tetragonal Ir1 Ti2 (space group I4/mcm) / AM05 / average volume per atom 16.4 A^3/atom
chalcopyrite-type ZnSiP₂, P = 2.5 GPa / PBE0 / calculated direct band gap 2.594 eV; vs measured: ZnSiP2 (I-42d) at ambient pressure: smallest direct gap = 2.96 eV (300 K, electroreflectance)
orthorhombic ordered K₀.₅Li₀.₅TaO₃ (space group Pmm2) / GGA-PBEsol / average volume per atom 12.6 A^3/atom
tetragonal B1 Co2 Ge1 La1 (space group I4mm) / MACE-MPA-0 (machine-learned potential) / elastic stiffness constant C44 55.64 GPa / Hill-averaged Poisson ratio 0.287 / polycrystalline longitudinal elastic wave velocity vl 4.789 km s⁻¹ / shear sound speed (polycrystalline) 2.618 km s⁻¹ / Debye temperature from elastic wave velocities 347.6 K
rhombohedral Al1 B1 P2 (space group R3m), P = 3 GPa / PET-OMAD-S (machine-learned potential) / average volume per atom 15.3 A^3/atom
MoAl3 (space group P63/mmc) / HSE / average volume per atom 14.9 A^3/atom; vs measured: MoAl3 (Cm): volume = 15.11 Å³/atom (diffraction)
trigonal Nb1 S2 Te2 W1 (space group P3m1) / rev-vdW-DF2 / ΔHf -0.62 eV atom⁻¹
monoclinic Ca1 Ga1 H5 (space group P2₁), (001) in-plane biaxial strain of +2% / HSE / average volume per atom 10.9 A^3/atom